orthorhombic tridymite (silicon(IV) oxide) (C2221), (110) surface, 13.2 Å thick
functional: HSE06@PBE
ionization potential: 7.9 eV
lab value: SiO2 (amorphous): ionisation energy = 9.4 eV

CuPt-ordered InGaP2 (R3m), (11-20) surface, 4.1 Å film
functional: DFT (PBE)
ionization potential: 5.5 eV

CsHClF(010) slab (Ima2), 10.3 Å thick
functional: hybrid DFT (HSE06)
ionization potential: 7.6 eV

ilmenite-type calcium metastannate(0001) slab, 15.2 Å thick
functional: DFT (PBEsol)
ionization potential: 4.4 eV
lab value: CaSnO3 (Pnma): ionisation energy = 8.305 eV (film, 12 nm, in situ UPS)

ordered In0.5Al0.5P0.5Sb0.5(11-20) slab (R3m), 6.4 Å thick
functional: DFT (PBE)
ionization potential: 5.1 eV

2H-lead diiodide (P-3m1), 2D sheet, 1-layer slab
functional: rVV10
ionization potential: 6.4 eV

calcia (CaO), (001) surface, 4.8 Å thick
functional: DFT (PBE)
ionization potential: 3.9 eV

quartz-type germanium oxide(0001) slab, 7.7 Å thick
functional: DFT-LDA
ionization potential: 8.5 eV

TiNiCl6 (R3), 2D sheet, 1-layer slab
functional: PBE+D3(BJ)
ionization potential: 6.9 eV

KBiS2 (R-3m), (11-20) surface, 8.3 Å film
functional: HSE06@PBE
ionization potential: 5.0 eV

epsilon-InSe (P-6m2), sheet, 1 layer
functional: r²SCAN+rVV10
ionization potential: 6.3 eV

ordered Hf0.5Zr0.5O2(010) slab (Pc), 10.1 Å thick
functional: DFT-LDA
ionization potential: 7.2 eV

ordered PbS0.2Se0.4Te0.4(11-20) slab (R3m), 8.8 Å thick
functional: DFT (PBEsol)
ionization potential: 4.8 eV

ordered AlP0.25As0.75(010) slab (Cm), 6.0 Å thick
functional: DFT (PBE)
ionization potential: 5.4 eV

Ge2Bi2Se5 (P-3m1), 2D sheet, 2L
functional: r²SCAN+rVV10
ionization potential: 5.5 eV

bismuth arsenide (BiAs) (C2/m), (100) surface, 3.6 Å thick
functional: vdW-DF-cx
ionization potential: 4.6 eV